Simulation summary

| formula | space group | theory | volume [Å³ per atom] | observed |
|---|---|---|---|---|
| Al | #141 | PET-OMAD-S (machine-learned potential) | 18.8 | Al (Fm-3m): volume 16.41 Å³/atom (diffraction) |